Simulation summary

When Zn4Sn3GeN8 (#1) is calculated with DFT-PBEsol, the polycrystalline P-wave velocity is 6.220 km/s, the polycrystalline transverse sound velocity is 3.349 km/s and the Θ_D (elastic) is 475.3 K.
We ran PET-OMAD-S+D3(BJ) (machine-learned potential) on Zn2Si2P2SbAs (#5) and found that its heat of formation is -0.11 eV per atom.
We ran PET-MAD-S 1.6 (machine-learned potential) on Zr3GeO8 (#121) ((110)-plane biaxial strain: -1%) and found that its volume is 10.9 Å^3/atom. Experiment gives unstrained Zr3GeO8 (I-42m) a volume of 10.91 Å³/atom (diffraction).
When BaPdSiGe2 (#107) is calculated with LAK, the electronic DOS in a window of about ±0.2 eV centered on the Fermi energy is 0.373 states/eV per atom.
When the Ca-Li-Lu-In compound CaLiLuIn (#216) is calculated with HSE12s+SOC (remark: without LO-TO splitting), the highest phonon wavenumber at q = 0 (without LO–TO splitting) is 267 1/cm.
When the Dy-Cu-Au compound Dy2CuAu (#225) is calculated with DFT-PBEsol, the volume is 21.4 Å^3/atom.
We ran DFT-r2SCAN on Ag2SiSe3 (#15) and found that its hole effective mass (harmonic mean over directions) is 0.184 m0.
When Cs3RbAuI2Cl (#6) is calculated with r2SCAN+D4, the min. optical phonon freq. at Γ (imag. as negative) is 20.52 1/cm, the orientationally averaged electronic relative permittivity ε_r,∞ is 2.818 and the long-wavelength refractive index n_∞ averaged over polarisation directions is 1.679.
When the Ca-Hf-Zr-Bi compound Ca3HfZr2Bi6 (#12) is calculated with DFT-HSE06, the volume is 29.8 Å^3/atom.
We ran PET-MAD-S 1.6 (machine-learned potential) on Rb4Na2PAs (#187) (remark: without LO-TO splitting) and found that its highest phonon wavenumber at q = 0 (without LO–TO splitting) is 162 1/cm.
We ran DFT-r2SCAN on CuAu-ordered CuInS2 (#115) and found that its electron effective mass is 0.08 m0. Experiment gives CuInS2 (I-42d) an electron mass of 0.16 m_e.
We ran r2SCAN+D3(BJ)-ATM on CaAlAsO (P63mc) (remark: without LO-TO splitting) and found that its highest phonon wavenumber at q = 0 (without LO–TO splitting) is 802 1/cm.
We ran SCAN on the Ti-Co-Pt-Al compound TiCoPtAl (#119) (remark: doubtful: it includes the strain energy of another functional's geometry) and found that its heat of formation is -0.96 eV per atom.
When the Mo-Cu-Ni compound MoCuNi2 (#119) is calculated with DFT-HSE06, the volume is 11.9 Å^3/atom.
When rubidium silver fluoride (RbAgF2) (#166) is calculated with DFT-PBEsol, the heat of formation is -1.77 eV per atom.
We ran vdW-DF-cx on rubidium sodium barium fluoride (Rb2NaBaF6) (#225) (remark: doubtful: the average over energy may be far from the value at the Fermi level itself, and can even change the other way) and found that its electronic DOS in a window of about ±0.2 eV centered on the Fermi energy is 1.430 states/eV per atom.
We ran DFT-PBEsol on beryllium mercury cadmium telluride (BeHgCdTe3) (#44) and found that its volume is 29.8 Å^3/atom.
We ran optPBE-vdW on the Pt-In-Ga compound Pt2InGa (#123) and found that its min. optical phonon freq. at Γ (imag. as negative) is 33.89 1/cm.
When L12 TiIr3 is calculated with DFT (LDA), the electronic DOS in a window of about ±0.2 eV centered on the Fermi energy is 0.658 states/eV per atom and the average electron speed at the Fermi level is 5.018 10⁵ m/s.
When Hg2Ge2P3As (#5) is calculated with DFT-HSE06, the volume is 23.0 Å^3/atom.
We ran LC-ωPBE on Pb2GeTe2F2 (P-4m2) (on the lattice of Ba2GeTe2F2) and found that its computed direct band gap is 4.707 eV.
We ran MN15-L on TaVNi6 (Cmmm) (+3% uniaxial strain along [100]) and found that its electronic DOS in a window of about ±0.2 eV centered on the Fermi energy is 0.496 states/eV per atom.
We ran DFT-r2SCAN on barium lutetium oxide (Ba3Lu4O9) (#146) (+0.75% [1-100] uniaxial strain) and found that its a is 6.029 angstrom, its c-axis lattice parameter is 24.84 angstrom, its density ρ is 8.045 g/cc, its mean nearest-neighbor separation is 2.272 angstrom, its d_min(Ba–first shell) is 2.690 angstrom and its longest Ba–neighbour distance in the first coordination sphere is 2.765 angstrom. Experimentally, unstrained Ba3Lu4O9 (R3) has a = 6.03, c = 24.753 Å (diffraction).
We ran DFT-r2SCAN on lead cadmium sulfide (PbCd2S3) (#44) and found that its a is 4.223 angstrom, its unit-cell parameter b is 13.29 angstrom, its c-axis lattice parameter is 6.070 angstrom, its density ρ is 5.148 g/cc and its mean nearest-neighbor separation is 2.587 angstrom.